Computed values

Formula & Space group & System & Theory & Remark & Result & observed \\
\hline
SnNiPa & F-43m & - & r²SCAN & - & shear modulus 57 GPa; Young's modulus 148 GPa & - \\
GaInGeTe & Pmma & - & r2SCAN+rVV10 & - & net moment 0.00 μB per atom & - \\
Sc2FeMnO6 & Pmn21 & - & r2SCAN+U & - & energy of formation -2.90 eV per atom & - \\
Mg10Bi2Te7 & C2 & light: 520, lifetime: 1, gap: HSE06, bands: semilocal, hole mobility: 15 & a device simulation on DFT inputs & with an input set by hand & mobility of holes in the cell 15.0 cm²/(V s) & - \\
In2Mn2O7 & Fd-3m & - & classical Monte Carlo in a field (on HSE06's couplings and r2SCAN+U's moments) & - & peak entropy change in 5 T per volume 37 mJ/(cm³ K); peak entropy change in 5 T 5.7 J/(kg K) & - \\
AuZrMg2 & P42/mmc & - & r²SCAN & - & volume 19.6 Å³ per atom & - \\
WBO4 & I41/amd & - & r2SCAN+U & - & volume 8.9 Å³ per atom & - \\
Rh5AlFeCu5O13 & P3m1 & - & r2SCAN+U & - & volume 11.4 Å³ per atom & - \\
BaAlO4 & C2221 & - & r²SCAN & the magnetic order is undecided & largest atomic moment 0.33 μB; magnetisation 0.14 T; lead of parallel spins over the best other order 0.0 meV per magnetic atom & - \\
Bi2O3 & P3221 & - & DD-r2SCANH with spin-orbit coupling & - & excess of the least direct gap over the band gap by DD-r2SCANH 0.13 eV & - \\
HfMg3O5 & Pmn21 & - & r²SCAN & - & density 5.81 g/cm³; energy above competing phases 57 meV/atom; cohesive energy 6.05 eV/atom & - \\
Y4B & P-31m & - & r²SCAN & the magnetic order is undecided & net moment 0.13 μB per atom & - \\
Cu2PdRh & Fm-3m & - & r²SCAN & - & computed band gap 0.00 eV & - \\
Sc2Fe2Ba3P2O5 & I4/mmm & - & r²SCAN & - & shear modulus 55 GPa; Young's modulus 137 GPa & - \\
Cu3GeO4 & C2/m & (10-1) surface & r²SCAN & - & surface energy 0.82 J/m² & - \\
Zn2MnO4 & Imma & - & r2SCAN+U+rVV10 & - & largest atomic moment 2.63 μB; magnetisation 0.00 T; lead of parallel spins over the best other order -5 meV per magnetic atom & - \\
Ag2GaAlTe4 & I-4 & - & r²SCAN & - & volume 30.7 Å³ per atom & - \\
NiCrC & Pmm2 & - & r²SCAN & - & density 7.50 g/cm³; energy above competing phases 108 meV/atom; cohesive energy 5.15 eV/atom; states at Fermi level 0.60 per eV per atom & - \\
OsBiO4 & Pnna & - & r²SCAN & - & density 9.88 g/cm³; energy above competing phases 7 meV/atom; cohesive energy 4.86 eV/atom & - \\
Sc2Pd3PtGa2 & Pn-3m & - & r²SCAN & - & density 9.69 g/cm³; cohesive energy 4.89 eV/atom; states at Fermi level 0.444 per eV per atom & - \\
GaFeCo2 & Fm-3m & - & r²SCAN & - & computed band gap 0.00 eV & band gap = 0 eV (metallic, no gap) \\
Ir4Si3 & I-43d & - & r²SCAN & - & net moment 0.00 μB per atom & - \\
Be8SiC5 & I-4m2 & - & r²SCAN & - & computed band gap 1.30 eV & - \\
Ca2Ba3O5 & R-3m & - & r²SCAN & - & volume 18.1 Å³ per atom & - \\